Calculated properties

DD-r2SCANH gives rhombohedral selenium in R-3, rhombohedral (at 1.5 GPa) a computed smallest direct gap of 2.096 eV. As measured, Se (P3221) at ambient pressure has a smallest direct gap of 1.95 eV (at an unstated temperature).
r2SCAN+rVV10 predicts that hexagonal Ge2Bi2Te5 has a computed smallest direct gap of 0.794 eV.
optB88-vdW predicts that C5H10N2Te2 in C2/c, monoclinic (at 6 GPa) has a computed smallest direct gap of 1.239 eV.
TPSS predicts that Cd3ZnS2Te2 in R3m, rhombohedral (+0.5% biaxial strain in the (0001) plane) has a computed smallest direct gap of 0.331 eV.
HSE06 predicts that wurtzite BeSe in P63mc has a computed smallest direct gap of 5.034 eV and a hole mass (harmonic mean over directions) of 0.435 m_e. In the lab, BeSe (zincblende, F-43m) shows a smallest direct gap of 5.5 eV (direct gap at zone centre).
HSE06 predicts that Rb2InBiCl6 in R3, rhombohedral has a computed smallest direct gap of 2.979 eV.
evGW0@PBEsol gives h-tungsten trioxide in P6/mmm, hexagonal (+1.12% shear strain between [1-100] and [0001]) a computed smallest direct gap of 2.356 eV. Measurements on unstrained WO3 (P21/c) find a smallest direct gap of 3.5 eV (direct optical gap, photoelectrochemical).
rev-vdW-DF2 predicts that S in P21/c (at 8 GPa) has a computed smallest direct gap of 1.725 eV.
r2SCANh predicts that AuSb3O6 in P2/m, monoclinic (at 5 GPa) has a computed smallest direct gap of 1.451 eV.
HSE06 predicts that AlSiSb in P-3m1, trigonal (remark: doubtful) has a computed smallest direct gap of 0.272 eV.
HSE06 predicts that MgPbSnTe3 in P3m1, trigonal (+3% uniaxial strain along [0001]) has a computed smallest direct gap of 1.038 eV, an energy relative to the unstrained cell of 4.197 meV/atom and a uniaxial stress, positive in tension of 1.467 GPa.
HSE06 predicts that Pb2Zn4SSe5 in Cm, monoclinic (on the lattice of Cd2Zn4SSe5) has a computed smallest direct gap of 2.031 eV.
HSE06 gives Mg3Zn5S6Se2 in P3m1, trigonal a computed smallest direct gap of 2.834 eV.
DD-RSH-CAM predicts that C5H10F6N2O4Se2 in P21/c, monoclinic (on the lattice of C5H10F6N2O4S2) has a computed smallest direct gap of 8.546 eV.
HSE06 gives Bi2Si3O9 in P63/m, hexagonal (-0.75% biaxial strain in the (10-10) plane) a computed smallest direct gap of 5.017 eV.
PBEsol gives Cs2UO2Cl4 (cesium uranyl chloride) in C2/m, monoclinic (+0.75% biaxial strain in the (001) plane) a computed smallest direct gap of 2.369 eV.
N12-SX predicts that NiPt3S4 in Fmmm, orthorhombic has a computed smallest direct gap of 1.350 eV.
HSE12 predicts that Pb2Mg2SSe3 in P3m1, trigonal has a computed smallest direct gap of 2.489 eV.
RS-DDH predicts that AlAsSiS in P3m1 (-0.5% biaxial strain in the (0001) plane) has a computed smallest direct gap of 2.853 eV and a median energy of the optical transitions of 5.712 eV.
HSE06 predicts that γ-TaNO (-1.6% biaxial strain in the (100) plane) has a computed smallest direct gap of 3.571 eV, an energy relative to the unstrained cell of 8.441 meV/atom and a mean in-plane stress, positive in tension of -6.110 GPa. In the lab, unstrained TaNO (C2/m) shows a smallest direct gap of 2.59 eV (powder, optical).
SG4 gives LaInSe3 in R3m, rhombohedral a computed smallest direct gap of 0.540 eV.
HSE06 predicts that Sr2Al3GaSe8 in Pm (on the lattice of Ba2Al3GaSe8) has a computed smallest direct gap of 3.664 eV.
r2SCAN predicts that Cu2CdSiSSe3 in Cm has a computed smallest direct gap of 0.918 eV.
GW (G0W0 from PBEsol) predicts that a two-dimensional structure of Ge2Bi2Se5 has a computed smallest direct gap of 1.001 eV.
HSE06+D3 gives skippenite (Bi2Se2Te) (+1.5% biaxial strain in the (11-20) plane) a computed smallest direct gap of 1.403 eV, an energy relative to the unstrained cell of 2.277 meV/atom and a mean in-plane stress, positive in tension of 0.754 GPa. In experiments on unstrained Bi2Se2Te (alloy, R-3m), the band gap is 0.25 eV (ARPES at 10-80 K).
HSEsol predicts that CsK5P2 in P3m1 has a computed smallest direct gap of 0.929 eV.
HSE06 gives PbMgSn3Se2Te3 in Amm2, orthorhombic (-1% biaxial strain in the (001) plane) a computed smallest direct gap of 0.504 eV.
LDA gives CuInSnTeSe3 in P1, triclinic (+2.4% uniaxial strain along [010], other dimensions held) a computed smallest direct gap of 0.284 eV.
HSE06 predicts that Na2LaYSe4 in P2/m, monoclinic has a computed smallest direct gap of 2.838 eV.
LDA predicts that W4Se5O3 in Cm has a computed smallest direct gap of 0.964 eV.
HSE06 predicts that RbScGaF7 in Amm2, orthorhombic (+2.4% uniaxial strain along [001]) has a computed smallest direct gap of 7.048 eV, an energy relative to the unstrained cell of 1.663 meV/atom and a uniaxial stress, positive in tension of 1.931 GPa.
r2SCAN predicts that ScAl2CNO in R-3m has a computed smallest direct gap of 0.940 eV.